Compound, Space group, System, observed, Functional, Remark, Result
RbVCl3, "P63/mmc, No. 194", -, "ordered moment 2.31 μB (for V, neutron diffraction)", LDA, -, largest single-site spin moment (m_max) 2.127 μ_B
Co3ZnF8, P2/m, -, -, GGA-PBE, -, largest single-site spin moment (m_max) 2.706 μ_B
Cu2NiSe3, "P-6m2, No. 187", at 4.5 GPa, -, GGA-PBEsol, doubtful: the smearing may have much effect on the result, largest single-site spin moment (m_max) 0.001 μ_B
MnSbSe2I, "C2/m, No. 12", spins alternating (001) planes, -, LDA, -, largest single-site spin moment (m_max) 4.302 μ_B; energy relative to the FM-initialized state -72.27 meV per Mn atom
KNaCoF4, "Fmm2, No. 42", -, -, GGA-PBE, -, largest single-site spin moment (m_max) 2.591 μ_B
CuCrO2, C2/m, -0.5% biaxial strain in the (001) plane, "CuCrO2 (R-3m): ordered moment 2.8 μB (for Cr, give or take 0.2, the largest moment of an elliptical helix, at 5 K, by neutron diffraction, on a single crystal)", GGA-PBEsol, -, largest single-site spin moment (m_max) 2.646 μ_B; strain energy 0.383 meV/atom; average in-plane stress (σxx + σyy)/2 (tensile > 0) -0.982 GPa
Mn2SSe, R-3m, spins alternating (0001) planes, -, GGA-PBE, -, largest single-site spin moment (m_max) 4.072 μ_B; energy relative to the FM-initialized state -136.2 meV per Mn atom
CdMn2SnO6, "R3, No. 146", -, -, BLYP, -, largest single-site spin moment (m_max) 4.009 μ_B
rutile-type vanadium(II) fluoride, -, -, -, GGA-PBE, -, largest single-site spin moment (m_max) 2.699 μ_B
Ni3SeO6, "R3, No. 146", -, -, HSE, not the ground state, largest single-site spin moment (m_max) 1.697 μ_B
RbMn2O3, "R-3m, No. 166", -, -, r²SCAN, -, largest single-site spin moment (m_max) 4.430 μ_B
vanadium disulfide (VS2), -, isolated sheet, -, HSE, -, largest single-site spin moment (m_max) 1.134 μ_B
Pb2TiRuO6, "Pmm2, No. 25", +1.6% biaxial strain in the (001) plane, -, GGA-PBE, -, largest single-site spin moment (m_max) 0.325 μ_B; strain energy 3.831 meV/atom; average in-plane stress (σxx + σyy)/2 (tensile > 0) 2.993 GPa
Pb2Fe3O5, "P2/m, No. 10", -, -, r²SCAN, -, largest single-site spin moment (m_max) 3.590 μ_B
Li2Co3F8, R-3m, at 2 GPa, -, rev-vdW-DF2, "doubtful: the run may have ended in a false, metastable or unconverged electronic or spin state", largest single-site spin moment (m_max) 2.651 μ_B
Na2CoGeO4, "Pmn21, No. 31", "+2% biaxial strain in the (100) plane, other dimensions held", "unstrained Na2CoGeO4 (phase not stated): ordered moment 3 μB (for Co, 1.2 K)", GGA-PBEsol, -, largest single-site spin moment (m_max) 2.498 μ_B; average in-plane stress (σxx + σyy)/2 (tensile > 0) 3.231 GPa